Computed values

When Ag_{Cu} in Cu2Pt7 (space group P-31m) (1 out of 6) is calculated with DFT-r2SCAN, the electronic density of states near the Fermi level (within about 0.4 eV) is 1.018 states/eV per atom.
We ran DFT-HSE06 on Al3Ga3N5As (space group P3m1) and found that its electronic density of states near the Fermi level (within about 0.4 eV) is 0.082 states/eV per atom.
When neutral H_{i} in Zn2CdMg2O5 (space group R-3m) (supercell of 40 atoms) is calculated with r2SCAN+D3(BJ), the calculated max. energy gap near E_F is 2.155 eV and the calculated gap between the highest occupied and lowest unoccupied levels is 0.000 eV.
We ran HSEsol on As_{N} (site 1 of 7) in Al8N7P (space group Cm) (1 out of 14) and found that its calculated max. energy gap near E_F is 1.212 eV and its calculated gap between the highest occupied and lowest unoccupied levels is 1.212 eV.
When neutral V_{O} in ZnTi3O (space group Cmcm) (pure-element reservoirs, 30-atom supercell) is calculated with BEEF-vdW (remark: doubtful: it includes the strain energy of another functional's geometry), the E_form is 5.81 eV.
When the (100) surface of Ti2WSi2 (space group P4/mbm) (9.7 Å film) is calculated with DFT-r2SCAN, the electronic density of states near the Fermi level (within about 0.2 eV) is 0.721 states/eV per atom.
When AlSiO3 (space group P-31m) is calculated with Hartree-Fock, the K_0 is 188 GPa.
We ran DFT-PBEsol on neutral Hf_{i} in InFe2Hf3 (space group P4/mmm) (supercell of 24 atoms) and found that its electronic density of states near the Fermi level (within about 0.4 eV) is 0.734 states/eV per atom and its electron spin polarization in an energy window around E_F is 1.45 %.
We ran DFT-HSE06 on Na2LiNb3Rh3In3 (space group Imm2) and found that its ΔH_f is -0.23 eV per atom.
When Sc substituting for Ti (next to 2 Co, 4 Cu and 8 Ti) in Ti2CoCu (space group P4mm) (1 in 16) is calculated with DFT-r2SCAN, the cell parameter a is 3.072 Å, the lattice parameter c is 5.945 Å, the mean dopant-site bond length (CN = 14) is 2.904 Å and the volume change per atom is 1.377 %.
When Li2CdSiS4 (space group I-4) is calculated with DFT-PBEsol, the electron effective mass m* is 0.36 mₑ.
We ran DFT-r2SCAN on Sn_{Ge} (5-fold site) in AlCu4Y2Ge3 (space group C222) (1 out of 9) and found that its cell parameter a is 5.716 Å, its lattice constant b is 5.721 Å, its lattice parameter c is 10.35 Å, its mean dopant-site bond length (CN = 5) is 2.559 Å and its volume change per atom is 1.785 %.
We ran HSEsol on neutral Ta_{Nb} (next to 4 Mo and 4 Nb) in Mo3Nb2Ta (space group Pmma) (supercell of 24 atoms) and found that its electronic density of states near the Fermi level (within about 0.4 eV) is 0.640 states/eV per atom.
We ran DFT-PBEsol on Bi_{Ge} in α-quartz GeO2 (1 out of 9) and found that its total magnetic moment per cell is 1 μ_B and its maximum local spin moment is 0.193 μ_B.
When Bi4Pb8IBr3 (space group R-3m) is calculated with DFT-HSE06 (remark: doubtful: it includes the strain energy of another functional's geometry), the mixing enthalpy with respect to R-3m Pb2BiI and R-3m Pb2BiBr is 3.300 meV atom⁻¹.
We ran rVV10 on Mo3WTaS10 (space group Cm) and found that its ΔH_f is -0.99 eV per atom.
When InAuYb (10-10) (space group P-62m) (20.2-Å-thick slab) is calculated with DFT-HSE06, the work function is 3.19 eV.
We ran DFT-HSE06 on PbClI (space group P4/nmm) and found that its cell volume per atom is 31.1 Å³ per atom.
When PdCo5 (110) (space group P4/mmm) (3.6-Å-thick slab) is calculated with DFT-PBEsol, the magnetic moment is 1.60 Bohr magnetons per atom.
When Al2In6P5As3 (space group P1) is calculated with BEEF-vdW, the calculated max. energy gap near E_F is 0.717 eV and the calculated gap between the highest occupied and lowest unoccupied levels is 0.717 eV.
We ran DFT-PBEsol on Tl_{Ga} in Ga2Zn2CaBa (space group P-3m1) (1 out of 8) and found that its electronic density of states near the Fermi level (within about 0.4 eV) is 0.518 states/eV per atom.
When N_{O} (6-fold site) in Ca4O3F2 (space group C2/m) (1 out of 9) is calculated with DFT-HSE06, the cell parameter a is 11.53 Å, the lattice constant b is 3.367 Å, the lattice parameter c is 8.657 Å, the mean dopant-site bond length (CN = 6) is 2.487 Å and the volume change per atom is 1.080 %.
We ran optB88-vdW on an isolated sheet of SbAt3 (space group R-3) (2-layer slab) and found that its conduction band minimum below the vacuum level is 4.33 eV.
We ran DFT-r2SCAN on AuPt2Sc3 (space group P4/mmm) and found that its electronic density of states near the Fermi level (within about 0.4 eV) is 0.587 states/eV per atom.
When SnCa12Si3O4 (space group Im-3m) is calculated with DFT-PBEsol, the R(589 nm) is 40.62 %, the n(589 nm) is 3.759, the imaginary part of the refractive index at 589 nm is 1.636, the n(193 nm) is 1.120 and the imaginary part of the refractive index at 193 nm is 1.551.
We ran DFT-r2SCAN on a (110) slab of CuHfSc2 (thickness ≈ 9 Å, indices referred to the ordered cell, Mn substituted for the outermost Cu) (remark: doubtful) and found that its work function is 3.56 eV.
When Fe3Ge (space group Fm-3m) is calculated with MS2 (remark: doubtful: the cells may be in different spin or electronic states, so their differences needn't come from the stated change), the cell volume per atom is 11.4 Å³ per atom. Measurements on Fe3Ge (P63/mmc) find a volume of 12.21 Å³/atom (diffraction).
When NiPt2 (space group I41/amd) is calculated with DFT-PBEsol, the electronic density of states near the Fermi level (within about 0.4 eV) is 1.476 states/eV per atom, the electron spin polarization in an energy window around E_F is -30.17 % and the maximum local spin moment is 0.701 μ_B.
When In3Ga3SSe5 (space group Cm) is calculated with HSE06+D3, the calculated minimum vertical band gap is 1.580 eV.
When Al4Co5W (110) (space group P4/mmm) (5.9-Å-thick slab) is calculated with DFT-r2SCAN, the electronic density of states near the Fermi level (within about 0.2 eV) is 0.776 states/eV per atom.
We ran MS2 on neutral V_{Al} (site 5 of 6) in Al6P2As3Sb (space group P3m1) (supercell of 48 atoms) (remark: doubtful: the moment doesn't fit the electron count, so bands are partly filled on this k-mesh) and found that its total magnetic moment per cell is 1.159 μ_B and its maximum local spin moment is 0.294 μ_B.
When neutral v_{Hf} (next to 3 S and 3 Se) in VHf2S3Se3 (space group P1) (supercell of 36 atoms) is calculated with r2SCAN+D3(BJ), the electronic density of states near the Fermi level (within about 0.4 eV) is 0.264 states/eV per atom, the total magnetic moment per cell is 0.001 μ_B and the maximum local spin moment is 0.163 μ_B.